| Compound | Space group | System | Theory | Remark | Result | experimental value |
|---|---|---|---|---|---|---|
| Hf₂PbSi | Pmn2₁ | (100)-oriented surface, 4.0-Å-thick slab | PBE | - | specific surface energy 1.04 J/m^2 | - |
| ordered Sn₀.₂₅Ge₀.₃₇₅Si₀.₃₇₅ | Pm | neutral Ge on the Sn site (Ge_Sn) (site 1 of 2), 32-atom supercell, elemental reference states | PBE | - | formation energy E_f -0.29 eV | - |
| NbNiSi | F4̄3m | (110)-oriented surface, 8.0-Å-thick slab | WC | doubtful: it includes the strain energy of another functional's geometry | specific surface energy 2.15 J/m^2 | - |
| Ni | - | thin film exposing the (110) face, film thickness ~9 Å | PBEsol | - | average DOS within approximately ±0.2 eV of the Fermi level 1.922 states/eV per atom; near-EF spin polarization -80.76 %; maximum local spin moment 0.785 Bohr magnetons | - |
| ScTi3N4 | Pm-3m | - | PET-OMat-S (machine-learned potential) | - | formation energy from the elements -1.81 eV/atom | - |
| YAl₃P₄ | Cm | - | MACE-MPA-0 (machine-learned potential) | - | formation energy from the elements -0.64 eV/atom | - |
| PtS₂ | P3̄m1 | - | PBE+D3(BJ) | - | a-axis length 3.583 Å; unit-cell parameter c 4.669 Å; volumetric mass density 8.293 g/cc; average nearest-neighbour interatomic distance 2.395 Å; mean interlayer d-spacing 4.669 Å | a = 3.543, c = 5.039 Å (Cd(OH)2 type, 293 K, X-ray powder diffraction), density = 7.66 g/cm³ (hexagonal, powder) |
| scheelite-type PbWO4 | I41/a | - | PET-OMat-S (machine-learned potential) | - | average volume per atom 15.8 Å3/atom | volume = 15.28 Å³/atom (diffraction) |
| ordered BeTe₀.₇₅Se₀.₂₅ | P4̄3m | - | PBEsol+D3 | doubtful: it includes the strain energy of another functional's geometry | alloy formation enthalpy from the F4̄3m parent compounds BeTe and BeSe 23.15 meV atom⁻¹ | - |
| YAlO₃ | R3̄c | (112̄0)-oriented surface, 10.6-Å-thick slab | RPBE | doubtful: it includes the strain energy of another functional's geometry | specific surface energy 0.98 J/m^2 | - |
| fluorite CdF₂ | - | (111)-oriented surface, 12.7-Å-thick slab | PBE | - | ionization potential 8.27 eV | CdF2 (Fm-3m): ionisation energy = 11.7 eV (photoemission threshold, UPS) |
| Mg₂CdZn₃O₆ | P31m | - | HSE06@PBE | - | computed band-gap energy 2.98 eV | - |
| epsilon-GaSe | - | - | optB86b-vdW | - | computed widest band gap in the vicinity of the Fermi level 0.695 eV; computed energy of the lowest unoccupied state relative to the highest occupied state 0.695 eV | band gap = 2.03 eV (300 K, quoted from Bube 1960) |
| Al3P2As | P3m1 | Ge substituting for As, 1 in 4 | PBEsol | doubtful: the moment doesn't fit the electron count, so bands are partly filled on this k-mesh | computed widest band gap in the vicinity of the Fermi level 0.586 eV; computed energy of the lowest unoccupied state relative to the highest occupied state 0.000 eV | - |
| MoTe₂ | - | Mo-site Bi (Bi_Mo) in a sheet, doped with 12.5% bismuth | LDA | - | average DOS within approximately ±0.4 eV of the Fermi level 0.406 states/eV per atom | - |
| TaWS4 | Pmma | - | PBE+D3(BJ) | - | average volume per atom 18.1 Å3/atom | - |
| Mn2CoNiSb2 | R3m | - | PBEsol | - | average DOS within approximately ±0.4 eV of the Fermi level 0.404 states/eV per atom; near-EF spin polarization 78.20 %; maximum local spin moment 3.393 Bohr magnetons | - |
| ZnHg8S3Te6 | P31m | - | PBE | - | average volume per atom 32.5 Å3/atom | - |
| ZrSnSSe₃ | Cm | isolated sheet, 1-layer-thick film | SevenNet-0+D3(BJ) (machine-learned potential) | - | energy of cleavage 0.33 J/m^2 | - |
| CrSiTe3 | R-3 | Al substituting for Si, 1 in 6 | LDA | doubtful: the moment doesn't fit the electron count, so bands are partly filled on this k-mesh | computed energy of the lowest unoccupied state relative to the highest occupied state 0.000 eV | - |
| rock salt SnSb | - | neutral Sb on the Sn site (Sb_Sn), Sb-rich case, periodic cell with 32 atoms | LDA | doubtful: it includes the strain energy of another functional's geometry | formation energy E_f 0.05 eV | - |
| HfTi₂VO₈ | Pm | neutral O-site vacancy (v_O) (site 4 of 8), supercell size: 24 atoms | WC | - | computed widest band gap in the vicinity of the Fermi level 1.147 eV; computed energy of the lowest unoccupied state relative to the highest occupied state 0.000 eV | - |
| Cu₂SiO₄ | I4₁/amd | - | PBE+D3 | doubtful: it includes the strain energy of another functional's geometry | formation energy from the elements -1.42 eV/atom | - |
| Na₂H₆SeSO₁₀ | P1 | Na-site Hg (Hg_Na) (site 1 of 2), 1 in every 4 substituted | PBEsol+D3(BJ) | - | total spin magnetic moment of the cell 1 Bohr magnetons; maximum local spin moment 0.525 Bohr magnetons | - |